First-principles data

According to DFT-PBEsol, Mo₅Ta₂Ti (I4/mmm) has an incompressibility of 239 GPa.
According to optPBE-vdW, B2 potassium hydride has a cell volume per atom of 20 Å3/atom. In the lab, KH (Fm-3m) shows a volume of 23.15 Å³/atom (diffraction).
At the PET-MAD-S 1.6+D3(BJ) (machine-learned potential) level, SrRu2O6 (P-31m) (-3% biaxial strain in the (0001) plane) (remark: without LO-TO splitting) shows a maximum zone-center phonon frequency (no LO-TO splitting) of 641 1/cm. Experimentally, unstrained SrRu2O6 (layered hexagonal, Ru honeycomb, P-31m) has a highest zone-centre phonon of 632.5 cm⁻¹ (powder, 300 K, polarized Raman).
According to hybrid DFT (HSE06), AuGaO₂ (P6₃/mmc) has a cell volume per atom of 12 Å3/atom.